crystal	space group	case	method	remark	result	measured
Pb2AsI	Amm2, orthorhombic	-	DFT (LDA)	-	formation energy per atom -0.19 eV/atom	-
Fe3AlGe	Pm-3m	-	PET-OMat-S (machine-learned potential)	-	average volume per atom 16.4 Å^3/atom	-
YbC6	P63/mmc, hexagonal	-2.25% equibiaxial strain in (0001)	PET-OMat-S (machine-learned potential)	-	wavenumber of the lowest-lying optical phonon at the Brillouin zone centre (negative if imaginary) -60.63 cm^-1	-
PtReS4	P2/m, monoclinic	-	r²SCAN+rVV10	-	computed energy band gap 0.00 eV	-
Sr2HfZrN4	C2/m, monoclinic	+1.5% strain applied along the [100] axis	vdW-DF-C09	doubtful: the gap is so narrow that the bands may be crossed or inverted	computed lowest direct bandgap 0.590 eV	-
wurtzite LiF	P63mc	-	PBE0@PBE	-	computed energy band gap 10.65 eV	LiF (rock salt, Fm-3m): band gap 13.7 eV (mostly low-temperature values)
Re2MoO9	P4/mmm, tetragonal	-	DFT (r2SCAN)	-	DOS within ~0.4 eV of EF 0.160 states/eV per atom	-
příbramite (copper antimony diselenide)	Pnma, orthorhombic	-	DFT-PBE	-	lattice constant a 6.465 angstrom; length of lattice vector b 4.048 angstrom; unit cell dimension c 15.02 angstrom; density 5.799 g/cm3; average nearest-neighbor distance 2.478 angstrom; shortest Se–neighbor distance in the first coordination shell 2.416 angstrom	-
MnFe3Co2Ni2	Fmmm, orthorhombic	+2% (001) biaxial strain, out-of-plane dimension fixed	DFT-PBE	doubtful	strain-induced change in total energy 10.69 meV/atom	-
InGaP2	P3m1	-	GW (G₀W₀@PBE)	-	computed lowest direct bandgap 1.131 eV	Ga0.5In0.5P (alloy, F-43m): band gap 1.9 eV (298 K, direct, random alloy (disordered Ga/In))
Ta2O5	Pmmn	-	DFT-PBEsol	-	energy difference ΔE with respect to the Pmm2 phase -29.88 meV/atom	-
Hf4ZrC5	I4/mmm, tetragonal	-	DFT (r2SCAN)	-	formation energy per atom -1.15 eV/atom	-
ScGa2AlO6	R3, rhombohedral	-1% equibiaxial strain in (0001)	PBEsol0	-	computed energy band gap 6.83 eV	-
GeSi5N8	Pm	+1.5% biaxial strain in the (001) plane	PET-OMAD-S (machine-learned potential)	-	average volume per atom 11.0 Å^3/atom	-
fluorite-type CoSi2	Fm-3m	-1% uniaxial strain along [111]	DFT-PBE	-	average volume per atom 12.8 Å^3/atom	unstrained CoSi2 (Fm-3m): volume 12.87 Å³/atom (diffraction)
CdHgZnS3	P3m1, trigonal	-	MACE-MPA-0 (machine-learned potential)	-	polycrystalline shear modulus in the Voigt-Reuss-Hill approximation 18.17 GPa; isotropic Young's modulus in the Voigt–Reuss–Hill (VRH) scheme 48.99 GPa; elastic stiffness constant C11 82.35 GPa; elastic stiffness constant C12 40.13 GPa; elastic stiffness constant C13 35.25 GPa; elastic stiffness constant C33 99.38 GPa	-
K2Sr2Si2O7	P-3, trigonal	-	SevenNet-0 (machine-learned potential)	-	elastic stiffness constant C11 13.79 GPa; elastic stiffness constant C12 61.79 GPa; elastic stiffness constant C13 -2.90 GPa; elastic stiffness constant C33 56.69 GPa; elastic stiffness constant C44 -23.72 GPa	-
PbSiGe2	P3m1, trigonal	+0.8% equibiaxial strain in (0001)	PET-OMAD-S (machine-learned potential)	-	average volume per atom 26.3 Å^3/atom	-
chalcopyrite beryllium silicon nitride	-	+2.4% strain applied along the [001] axis	PBE0@PBE	-	computed lowest direct bandgap 5.639 eV	-
cubic SrSnO3	Pm-3m	-2% uniaxial strain along [111]	TPSS	-	average volume per atom 13.5 Å^3/atom	unstrained SrSnO3 (Pnma): volume 13.07 Å³/atom (diffraction)
Na2CuBi	Fm-3m	at 8 GPa	revPBE	-	DOS within ~0.2 eV of EF 0.390 states/eV per atom; Fermi velocity averaged over the Fermi surface 6.425 10⁵ m/s	-
TaSi2	P6/mmm	-	PW91	doubtful	DOS within ~0.2 eV of EF 0.398 states/eV per atom; Fermi velocity averaged over the Fermi surface 9.070 10⁵ m/s	-
InAlSe3	R-3, rhombohedral	-	PET-OMAD-S (machine-learned potential)	-	B0 71 GPa	-
SrPbF4	P4/nmm, tetragonal	with the lattice vectors of BaPbF4	HSE06@PBE	-	computed lowest direct bandgap 5.367 eV	-